Simulation summary

MgCd3Zn2Se6 (magnesium cadmium zinc selenide) (#156), +0.8% biaxial strain parallel to (11-20)
functional: PET-OMat-S (machine-learned potential)
remark: without LO-TO splitting
ω_max(Γ): 290 1/cm

Hf2ScN (hafnium scandium nitride) (#194), at the lattice parameters of Hf2InN
functional: PBEsol
remark: without LO-TO splitting
ω_max(Γ): 508 1/cm

Mg3MoN4 (magnesium molybdenum nitride) (#31)
functional: HSE06
remark: without LO-TO splitting
ω_max(Γ): 910 1/cm

Hg3STe2 (Imm2)
functional: HSE06
remark: without LO-TO splitting
ω_max(Γ): 243 1/cm

Cu3Ti-type Cu3Sn, -3.6% biaxial strain parallel to (010)
functional: HSE06
remark: without LO-TO splitting
ω_max(Γ): 227 1/cm

InAlTe2 (indium aluminum telluride) (#8)
functional: r²SCAN+rVV10
remark: without LO-TO splitting
ω_max(Γ): 352 1/cm

LiMgPtAs (lithium magnesium platinum arsenide) (#216)
functional: rev-vdW-DF2
remark: without LO-TO splitting
ω_max(Γ): 333 1/cm

BiSbSeTe2 (#10), [010] axis strained uniaxially by -0.75%
functional: PET-OMAD-S+D3(BJ) (machine-learned potential)
remark: without LO-TO splitting
ω_max(Γ): 166 1/cm

Ga4PAs3 (#25)
functional: r2SCAN
remark: without LO-TO splitting
ω_max(Γ): 354 1/cm

A15 Nb3Pt (Pm-3n)
functional: LDA
remark: without LO-TO splitting
ω_max(Γ): 290 1/cm

H (#205), at a pressure of 1 GPa
functional: vdW-DF
remark: without LO-TO splitting
ω_max(Γ): 4340 1/cm
experimental value: H2 (P63/mmc) at ambient pressure: highest zone-centre phonon 4150 cm⁻¹ (coherent Raman spectroscopy of the Q1(0) vibron)

BaMgF2 (R-3m)
functional: SOGGA
remark: without LO-TO splitting
ω_max(Γ): 368 1/cm

GdCuOSe (P4/nmm), +1.5% uniaxial strain along [100]
functional: MACE-MPA-0 (machine-learned potential)
remark: without LO-TO splitting
ω_max(Γ): 467 1/cm

Lu2RuP (lutetium ruthenium phosphide) (#38)
functional: PBEsol
remark: without LO-TO splitting
ω_max(Γ): 334 1/cm

Ta2Au intermetallic (#69), at the lattice parameters of Ta2Pd
functional: HSE06
remark: without LO-TO splitting
ω_max(Γ): 204 1/cm

BaFeO3 (barium iron oxide) (#221), -2.25% (001) biaxial strain, out-of-plane dimension fixed
functional: HSE06
remark: without LO-TO splitting
ω_max(Γ): 492 1/cm

Ba4As2HBr (#166)
functional: PBEsol
remark: without LO-TO splitting
ω_max(Γ): 574 1/cm

Li6InSn intermetallic (#187)
functional: MACE-MPA-0 (machine-learned potential)
remark: without LO-TO splitting
ω_max(Γ): 325 1/cm

NbPt2 intermetallic (#227), at the lattice parameters of NbCo2
functional: HSE12
remark: without LO-TO splitting
ω_max(Γ): 511 1/cm

CsNaPdH2 (cesium sodium palladium hydride) (#107)
functional: LDA
remark: without LO-TO splitting
ω_max(Γ): 1818 1/cm

Pb3Se2Te (Imm2), on the lattice of Hg3Se2Te
functional: optB88-vdW
remark: without LO-TO splitting
ω_max(Γ): 161 1/cm

2H-NbS2, [11-20] axis strained uniaxially by +2%
functional: r²SCAN+D3(BJ)
remark: without LO-TO splitting
ω_max(Γ): 402 1/cm
experimental value: unstrained NbS2 (3-layer polytype, R3m): highest zone-centre phonon 450 cm⁻¹ (Raman spectroscopy)

BaCu2GeSe4 (#23), -1.5% biaxial strain parallel to (001)
functional: r2SCAN
remark: without LO-TO splitting
ω_max(Γ): 283 1/cm

BCl (#137), at a pressure of 1.5 GPa
functional: HSE06+D3
remark: without LO-TO splitting
ω_max(Γ): 1406 1/cm
experimental value: BCl (P42/nmc) at ambient pressure: highest zone-centre phonon 1302 cm⁻¹ (Raman and infrared spectroscopy)